DFT results

Crystal; Space group; System; Theory; Remark; Result; measured
TaW₄Mo₅; No. 123; (101) surface plane, 9.3 Å thick film; DFT-HSE06; -; work function 3.8 eV; -
Ta₈Ni; No. 139; (110) surface plane, 13.5 Å thick film; DFT-PBEsol; -; work function 4.9 eV; -
FePdNi6; P-6m2; -; HISS; -; largest spin moment on one atom 3.408 μB; -
YVGe; No. 129; -; r2SCAN+D3(BJ); -; net moment 0.2 μB/atom; -
AgCu₆; No. 71; (110) surface plane, 8.4 Å thick film; r2SCAN+SOC; -; density of states within about 0.2 eV of the Fermi level 0.308 states/eV per atom; -
In₄GaAs₅; No. 82; (100) surface plane, 9.5 Å thick film; HSEsol; -; ionization energy 5.0 eV; -
HfTiSe4; P2/m; V substituting for Ti, 1 in 4; MACE-MPA-0 (machine-learned potential); doubtful: it includes the strain energy of another functional's geometry; substitution energy 1.5 eV; -
Hf₂MnPd₉; No. 123; Nb-on-Hf substitution (NbHf), sublattice concentration 1/4; DFT-HSE06; -; "density of states within about 0.4 eV of the Fermi level 0.198 states/eV per atom; spin polarisation near the Fermi level 8.09 %; net spin moment of the cell 9.185 μB; largest spin moment on one atom 4.534 μB"; -
TiTe₄; -; thin film exposing the (110) face, thickness ≈ 14 Å, Se substituted for the outermost Te; DFT-PBEsol; -; density of states within about 0.2 eV of the Fermi level 0.333 states/eV per atom; -
LaSc₂Ga₂; No. 139; -; PET-OMAD-S (machine-learned potential); -; energy of formation -0.4 eV/atom; -
Ba₂SrPd; No. 71; (010) surface plane, 9.1 Å thick film; DFT-r2SCAN; -; work function 2.3 eV; -
4H-SiC; -; -; DFT-r2SCAN; -; volume 10 Å³/atom; SiC (R3m): volume = 10.33 Å³/atom (diffraction)
Ni5GaSe8; I-4m2; neutral Ni vacancy (6-fold site), 28-atom cell; DFT-PBEsol; -; density of states within about 0.4 eV of the Fermi level 0.641 states/eV per atom; -
Na₃Sr₃Sb₂Bi; -; thin film exposing the (101̄0) face, ~14 Å thick, indexed on the ordered crystal's axes, outermost Sr replaced by Ba; HISS; -; ionization energy 2.7 eV; -
VRh₄Pt₄; No. 139; (110) surface plane, 11.5 Å thick film; DFT-PBEsol; -; work function 5.3 eV; -
CoRe₂O₈; No. 164; free-standing 2D crystal, 1-layer-thick film; DFT-HSE06; -; ionization energy 8.4 eV; -